{"compound": "zirconium fluoride (ZrF4)", "space_group": "Im-3m", "method": "PBE", "magnetic moment [μB/atom]": 0.00}
{"compound": "Fe2GeO4F", "space_group": "C2/c", "method": "r2SCAN+U", "magnetic moment [μB/atom]": 0.00}
{"compound": "tantalum rhodium boride (Ta9Rh2B8)", "space_group": "Immm", "method": "PBE", "magnetic moment [μB/atom]": 0.00}
{"compound": "sodium niobium technetium telluride (Na2Nb3Tc3Te6)", "space_group": "Pm", "method": "r2SCAN+rVV10", "magnetic moment [μB/atom]": 0.00}
{"compound": "lanthanum copper sulfide (LaCu5S4)", "space_group": "P2/c", "method": "PBE", "magnetic moment [μB/atom]": 0.00}
{"compound": "K2MnO3", "space_group": "Cmcm", "method": "r2SCAN+U", "magnetic moment [μB/atom]": 0.00}
{"compound": "Lu2Mn3Fe", "space_group": "R-3m", "method": "r2SCAN", "magnetic moment [μB/atom]": 0.00}
{"compound": "LiNbO3-type FeGaO3", "space_group": "R3c", "method": "r2SCAN", "magnetic moment [μB/atom]": 0.00, "observed": "FeGaO3 (orthorhombic Pc2_1n, Pna21): saturation moment per atom 0.09 μB (ceramic, 5 K, vibrating sample magnetometry)"}
{"compound": "calcium ruthenium silicide (CaRu2Si2)", "space_group": "I4/mmm", "method": "PBE", "magnetic moment [μB/atom]": 0.00}
{"compound": "barium copper germanide (Ba3CuGe5)", "space_group": "P-62m", "method": "r2SCAN+rVV10", "magnetic moment [μB/atom]": 0.00}
{"compound": "U7N6Te4", "space_group": "I4/mmm", "method": "PBE", "magnetic moment [μB/atom]": 0.93}
{"compound": "BaSeS2", "space_group": "P-42_1m", "method": "PBE", "magnetic moment [μB/atom]": 0.00}
{"compound": "MgCr2O7", "space_group": "C2", "method": "r2SCAN+U", "magnetic moment [μB/atom]": 0.00}
{"compound": "Eu2BiAs", "space_group": "R-3m", "method": "r2SCAN", "magnetic moment [μB/atom]": 0.00}
{"compound": "TlCa(NO2)3", "space_group": "Cm", "method": "HSE06", "magnetic moment [μB/atom]": 0.00}
{"compound": "zircon-type TaBO4", "method": "r2SCANh", "magnetic moment [μB/atom]": 0.00}